DFT results

MgIn2S2Se2 in C2, no. 5 by PET-OMat-S (machine-learned potential) → bulk elastic modulus 26 GPa
Al2SeS in Cm by PET-OMat-S+D3(BJ) (machine-learned potential) → bulk elastic modulus 31 GPa
rocksalt ZrN by DFT (PBE) → bulk elastic modulus 251 GPa [expt.: bulk modulus 248 GPa]
GaRu2Al in Fm-3m, no. 225 by r2SCAN meta-GGA → bulk elastic modulus 225 GPa
B1 RbF by DFT (PBE) → bulk elastic modulus 25 GPa [expt.: bulk modulus 26.2 GPa]
WTe2 in R3m, no. 160 by rev-vdW-DF2 → bulk elastic modulus 40 GPa
ZrTiTa4Si12 in P2, no. 3 by PET-MAD-S 1.6 (machine-learned potential) → bulk elastic modulus 155 GPa
wurtzite InAs by GFN1-xTB (tight binding) → bulk elastic modulus 53 GPa [expt.: InAs (F-43m): bulk modulus 57.94 GPa]
Zn4GeSiO8 in P3m1 by rigid-ion Morse (force field) → bulk elastic modulus 115 GPa
hexagonal CdSe by revPBE+D3(BJ) → bulk elastic modulus 52 GPa [expt.: bulk modulus 53.2 GPa (ultrasonics)]
Li2InCd in Fm-3m, no. 225, P = 2 GPa by DFT-LDA → bulk elastic modulus 56 GPa
Na3SI in R3, no. 146, constrained to the Ag3SI lattice by DFT (PBE) → bulk elastic modulus 46 GPa
InGaTe3 in P63/mmc by r2SCAN meta-GGA → bulk elastic modulus 45 GPa
wurtzite SiGe in P63mc by AM05 → bulk elastic modulus 80 GPa
RuFe in Pm-3m, no. 221 by DFT (PBE) (remark: doubtful) → bulk elastic modulus 214 GPa
AgFeNiAl in F-43m, no. 216 by PET-OMat-S (machine-learned potential) → bulk elastic modulus 133 GPa